{"compound": "trigonal B3PAsSb", "space_group": "P3m1", "method": "r²SCAN", "electron effective mass [m_e]": 0.30}
{"compound": "Hf2MoNi", "space_group": "P4/mmm", "system": "on the lattice of Hf2MoPd", "method": "HSE06", "remark": "doubtful: differences from other cells or methods may come from unequal k-meshes, smearings or other settings; without LO-TO splitting", "highest zone-center phonon [cm-1]": 195}
{"compound": "trigonal Al2B6N5P3", "space_group": "P3m1", "system": "biaxially strained by -1.5% in the (0001) plane", "method": "GFN1-xTB (tight binding)", "energy relative to the unstrained cell [meV/atom]": 5.545, "mean in-plane stress, positive in tension [GPa]": -6.143}
{"compound": "Cs2NaInI4", "space_group": "P2/m", "system": "+3% biaxial strain in the (001) plane, other dimensions held", "method": "rVV10", "calculated band gap [eV]": 2.62}
{"compound": "trigonal lanthanum lutetium oxide (LaLuO3)", "space_group": "P3m1", "system": "under an applied pressure of 6 GPa", "method": "PBEsol", "change in volume [%]": -4.115}
{"compound": "monoclinic K6F4BrCl", "space_group": "C2/m", "method": "r²SCAN", "electron effective mass [m_e]": 0.50}
{"compound": "half-Heusler MgAgSb", "expt.": "MgAgSb (I-4c2): Young's modulus = 55 GPa (polycrystal, nanostructure, indentation)", "method": "PBEsol", "density of states within about 0.4 eV of the Fermi level [states/eV per atom]": 0.161, "shear modulus (Hill average) [GPa]": 19.60, "Young's modulus (Hill average) [GPa]": 53.60, "elastic constant C11 [GPa]": 79.44, "elastic constant C12 [GPa]": 61.51, "elastic constant C44 [GPa]": 32.84}
{"compound": "tetragonal francium copper fluoride (Fr2CuF5)", "space_group": "P4/mmm", "method": "LAK", "largest spin moment on one atom [μB]": 1.219}